Crystal  Space group  Case  Method  Remark  Result  measured
Rb4Au2O  No. 12  -  r2SCAN+D3(BJ)  -  CBM effective mass 0.61 m_e  -
TlFeSe2 (100) surface  No. 12  t_film = 10.3 Å  HISS  not the ground state; doubtful  theoretical Eg (direct) 0.726 eV  -
BaCa2P2  P-3m1  (10-11) surface, 14.5 Å film  vdW-DF2  -  electron affinity (EA) 2.25 eV  -
La2Fe2P2N (110) surface  No. 12  t_film = 10.4 Å  AM05  -  density of states N(E) averaged over approximately EF ± 0.2 eV 0.725 states/eV per atom  -
Sc4Ga2CN  No. 164  neutral V(N), 32-atom host supercell, chemical potentials taken from the elemental phases  vdW-DF2  doubtful: it includes the strain energy of another functional's geometry  defect formation energy 4.66 eV  -
Au3Sb2  R-3m  (11-20) surface, 4.0 Å film  SevenNet-0 (machine-learned potential)  -  surface energy σ 0.46 J m-2  -
MgY2HfO6  P21/c  (010) surface, 11.3 Å film  HISS  -  IP 7.40 eV  -
K4ThO4 (010) surface  No. 12  t_film = 7.5 Å  hybrid DFT (HSE06)  -  surface energy σ 0.54 J m-2  -
CoZnSn  -  slab model of the (100) surface, approximately 10 Å thick, indexed in the ordered unit cell, with Fe on the outermost Co sites  DFT-PBEsol  -  electron work function 4.44 eV  -
AgCu3V4O12  Im-3  neutral V-on-Cu antisite, 40-atom cell, from the pure elements  hybrid DFT (HSE06)  doubtful: it includes the strain energy of another functional's geometry  defect formation energy -10.41 eV  -
YLuS2Te  No. 5  -  DFT (r2SCAN)  -  Debye temperature from elastic wave velocities 239.2 K  -
BaCrS2  P4/nmm  (001) surface, 9.0 Å film  TASK  -  magnetic moment 1.00 μB/atom  -
1T-palladium diselenide  -  freestanding sheet, 3L  rVV10  -  electron work function 5.36 eV  PdSe2 (puckered pentagonal layered, Pbca): work function 4.88 eV (film, 20 layers, Kelvin probe force microscopy)
YbCuPbSe3  No. 63  neutral Pb(Yb), 36-atom host supercell  DFT (r2SCAN)  -  density of states N(E) averaged over approximately EF ± 0.4 eV 1.737 states/eV per atom  -
Hf2MoN3  No. 187  neutral V(N) (site 2 of 3), 48-atom host supercell  SG4  -  density of states N(E) averaged over approximately EF ± 0.4 eV 0.501 states/eV per atom  -
Zn4SSe3  Cm  neutral Se vacancy (site 3 of 3), 32-atom cell  HISS  -  theoretical maximum gap around the Fermi energy 3.107 eV; theoretical gap between the highest occupied and lowest unoccupied levels 3.107 eV  -